Computed values

formula	symmetry	system	theory	remark	result	measured
ordered Cs0.5K0.25Rb0.25CaSb	I4mm	ε = -1.5% along [100], all other strain components zero	PBEsol	-	lowest optical phonon at the zone centre (negative if imaginary) 37.18 cm⁻¹; mean electronic relative permittivity 6.342; long-wavelength refractive index (mean over directions) 2.518	-
Ba2Ag2SeTeF2	P4mm	-	SCAN	-	theoretical smallest direct gap 1.661 eV	-
Ga3BN2P2	Pm	-	N12	-	volume 13 Å³ per atom	-
CaAg2As2	P-3m1	-	MACE-MPA-0 (machine-learned potential)	doubtful: it relaxed to a cell whose proportions differ from the given one's by over 8%	elastic constant C44 16.61 GPa; Poisson's ratio (Hill average) 0.341; longitudinal speed of sound in a polycrystal 3.384 km/s; transverse speed of sound in a polycrystal 1.661 km/s; elastic Debye temperature 195.4 K	-
Al6PAs4Sb	P3m1	with the lattice vectors of Ga6PAs4Sb	r²SCAN	-	mean distance to the nearest neighbour 2.453 Å; mean distance from the Al site to its 4 nearest neighbours 2.475 Å	-
Si3Ge2Sn	I-4m2	uniaxial strain ε = -2.4% along [001]	r²SCAN	-	theoretical band gap 0.3 eV	-
Pb4CaTe5	I4/mmm	-	WC	-	theoretical smallest direct gap 1.010 eV	-
TiNbGa6	P4/mmm	-	r²SCAN	-	phonon-limited resistivity at 300 K 16 μΩ cm	-
PdCu6Zn	P4/mmm	-	vdW-DF3-opt1	-	density of states within about 0.2 eV of the Fermi level 0.300 states/eV per atom	-
titanium monoboride (TiB)	Cmcm	-	HSE06	-	density of states within about 0.4 eV of the Fermi level 0.365 states/eV per atom	-
CaSn2Se3	P-3m1	-	PET-MAD-S 1.6 (machine-learned potential)	-	bulk modulus 52 GPa	-
K2NaLiZn2Te4	C222	-	PBEsol	-	volume 29 Å³ per atom	-
BaLa2Ga3	P4/mmm	-	HSE06	without LO-TO splitting	highest zone-center phonon 129 cm⁻¹	-
alpha-tantalum hemicarbide	-	[11-20], [1-100] shear strain component = +3.6%	rSCAN	doubtful	mean Fermi velocity 4.425 10⁵ m/s	-
ZrSn2C3	Imm2	-	PBEsol	-	transverse speed of sound in a polycrystal 2.848 km/s; elastic Debye temperature 376.7 K	-
calcium tungstate (CaWO4)	I41/a	-	r²SCAN+D3(BJ)	-	theoretical smallest direct gap 4.606 eV	-
CaLaMg4	Immm	-	vdW-DF2	-	density of states within about 0.2 eV of the Fermi level 1.027 states/eV per atom	-
Y3Sc2GaN6	P3m1	with the lattice vectors of Y3Sc2InN6	revPBE0	-	theoretical smallest direct gap 2.707 eV	-
ordered HgS0.2Te0.8	Imm2	-	Stillinger-Weber (force field)	-	bulk modulus 47 GPa	-
NbNi2	P6/mmm	-	HSE06	-	elastic Debye temperature 220.4 K	-
SrCa3Pt	Pm-3m	-	r²SCAN	-	density of states within about 0.2 eV of the Fermi level 0.650 states/eV per atom; Drude plasma energy (mean over directions) 3.223 eV; resistivity times mean free path, ρλ (mean over directions) 23.77 10⁻¹⁶ Ω m²	-
Mg3S2Se	R3m	-	SevenNet-0 (machine-learned potential)	-	formation energy -1.4 eV per atom	-
Sb2Ga2AlN5	R3m	-	r²SCAN	-	density of states within about 0.2 eV of the Fermi level 0.500 states/eV per atom	-
LaCuO2	P63/mmc	-0.5% biaxial strain parallel to (0001)	AM05	-	theoretical band gap 2.6 eV	-
BaCu2SiS4	I-42m	-	HISS	-	theoretical band gap 2.9 eV	-
Ta3Sb2	R-3m	-	PBEsol	-	lowest optical phonon at the zone centre (negative if imaginary) 46.85 cm⁻¹	-
CaNbNO2	P4mm	-	LDA	-	lowest optical phonon at the zone centre (negative if imaginary) 130.2 cm⁻¹	-
ScGaSb2Te6	R3m	-	r²SCAN+rVV10	-	formation energy -0.4 eV per atom	-
NaCl-type gallium telluride	-	uniaxial strain ε = -1% along [111]	HISS+SOC	without LO-TO splitting	highest zone-center phonon 65 cm⁻¹	unstrained GaTe (monoclinic, C2/m): highest zone-centre phonon = 283.8 cm⁻¹ (angle-resolved polarized Raman)
LaAu2Zn2	I4/mmm	-	MACE-MPA-0 (machine-learned potential)	-	volume 21 Å³ per atom	-
Li2GeSe2Te	Imm2	-	PET-OMAD-S (machine-learned potential)	-	volume 25 Å³ per atom	-
HfZrMoGa	P4mm	-	HSE06	-	volume 19 Å³ per atom	-